r2SCAN0 gives tetragonal Cs₃NaLiF₅ (space group I4mm) a calculated minimum direct energy gap of 9.13 eV, a theoretical density of 4.42 g/cm³ and a decomposition energy ΔEd (compound minus competing phases) of 36 meV/atom.
a learned potential, quasi-harmonic to first order, on a structure that the potential relaxed and DFT didn't gives monoclinic Sr₂Cr(BO₃)₂ (space group C2/m) an αL (directional avg., 300 K, ML potential) of 14.5 10⁻⁶/K, a mean linear thermal expansion coefficient from 300 to 1000 K predicted by a machine-learning potential of 15.7 10⁻⁶/K, a Grüneisen γ (300 K, ML potential) of 1.53 and a (∂P/∂T)_V at 300 K from a machine-learned interatomic potential of 3.68 MPa/K.
DFT-PBE gives trigonal BiCrTeO₆ (space group P3̄1c) a theoretical density of 6.75 g/cm³, a decomposition energy ΔEd (compound minus competing phases) of 29 meV/atom and an E_coh of 4.46 eV atom⁻¹.
r2SCAN+rVV10 gives monoclinic Bi₂Te₃ (space group C2/m) a theoretical density of 7.68 g/cm³, a decomposition energy ΔEd (compound minus competing phases) of 66 meV/atom and an E_coh of 2.72 eV atom⁻¹. Experimentally, Bi2Te3 (R-3m) has a density of 7.809 g/cm³ (X-ray density, powder XRD) and a cohesive energy of 2.34 eV per atom (heats of formation).
r2SCAN+D4 gives monoclinic Te₃Cl₂ (space group P2₁/c) an atomic volume of 34.4 Å3/atom. Measurements on it find a volume of 30.26 Å³/atom (diffraction).
DFT (r2SCAN) gives tetragonal ThCo₂B₂ (space group I4/mmm) an incompressibility of 180 GPa.
r2SCAN+rVV10 gives rhombohedral Ag₂TiBr₆ (space group R3̄) a calculated minimum direct energy gap of 1.14 eV.
DFT-PBE gives BaLaCuTe3 (space group Cmcm) a formation energy from the elements of -1.31 eV atom⁻¹.
DFT (r2SCAN) predicts that Mo4SiP3 (space group P-6m2) has an incompressibility of 224 GPa.
LDA with spin-orbit coupling in second variation predicts that monoclinic Mn₂WF₇ (space group C2/m) has an anisotropy constant K in LDA of 4.48 MJ/m³, an anisotropy energy per magnetic atom in LDA of 1.448 meV and a LDA orbital moment mL at the site with the largest local moment of 0.014 μ_B.
DFT (r2SCAN) gives LiY2CuGe2 (space group P-6m2) a formation energy from the elements of -0.77 eV atom⁻¹.
DFT (r2SCAN) gives tetragonal EuLu₃Al₄ (space group I4/mmm) a G of 39 GPa and an elastic modulus (E) of 96 GPa.